Calculated properties

orthorhombic V<sub>3</sub>GaC [Cmcm, No. 63]
functional: DFT-PBEsol
volume: 11.8 Å³ per atom

tetragonal Rb<sub>2</sub>TeCl<sub>4</sub>Br<sub>2</sub> [I4/mmm, No. 139]
functional: PET-MAD-S 1.6 (machine-learned potential)
volume: 32.2 Å³ per atom

triclinic InGa<sub>2</sub>As<sub>2</sub>Sb [P1, No. 1]
functional: r2SCAN+rVV10
volume: 26.2 Å³ per atom

BaPd2GeAs [I4/mmm]
functional: DFT-r2SCAN
volume: 21.1 Å³ per atom

tetragonal AgGaSe<sub>2</sub> [P-4m2, No. 115]
functional: DFT-PBEsol
volume: 24.3 Å³ per atom
measured: AgGaSe2 (I-42d): volume = 24.42 Å³/atom (diffraction)

cubic Co<sub>8</sub>Fe<sub>4</sub>SiGe<sub>3</sub> [Pm-3m, No. 221]
functional: DFT-PBEsol
volume: 11.1 Å³ per atom

cubic LaPt<sub>4</sub>In [F-43m, No. 216]
functional: DFT-PBEsol
volume: 18.5 Å³ per atom

tetragonal Al<sub>2</sub>PN [P4/mmm, No. 123]
functional: DFT-r2SCAN
volume: 12.4 Å³ per atom

trigonal TaWN [P31m, No. 157]
functional: DFT-PBEsol
volume: 12.6 Å³ per atom

Mg5Rh6Cu [Immm]
functional: DFT-r2SCAN
volume: 14.4 Å³ per atom

rhombohedral Pb<sub>3</sub>SnS<sub>4</sub> [R-3m, No. 166]
functional: PET-MAD-S 1.6 (machine-learned potential)
volume: 26.3 Å³ per atom

rhombohedral ZrHgS<sub>2</sub> [R-3m, No. 166]
functional: DFT-PBEsol
remark: doubtful: it relaxed to a cell whose proportions differ from the given one's by over 8%
volume: 23.5 Å³ per atom

trigonal Nb<sub>3</sub>PtS<sub>8</sub> [P-3m1, No. 164]
functional: GFN1-xTB (tight binding)
volume: 15.4 Å³ per atom

tetragonal TiVGe [I4/mmm, No. 139]
functional: PET-OMat-S (machine-learned potential)
volume: 15.2 Å³ per atom

tetragonal BaSr<sub>4</sub>Ca [P4/mmm, No. 123]
functional: DFT-r2SCAN
volume: 55.1 Å³ per atom

Be3HgTe4 [P-43m]
functional: WC
volume: 25.0 Å³ per atom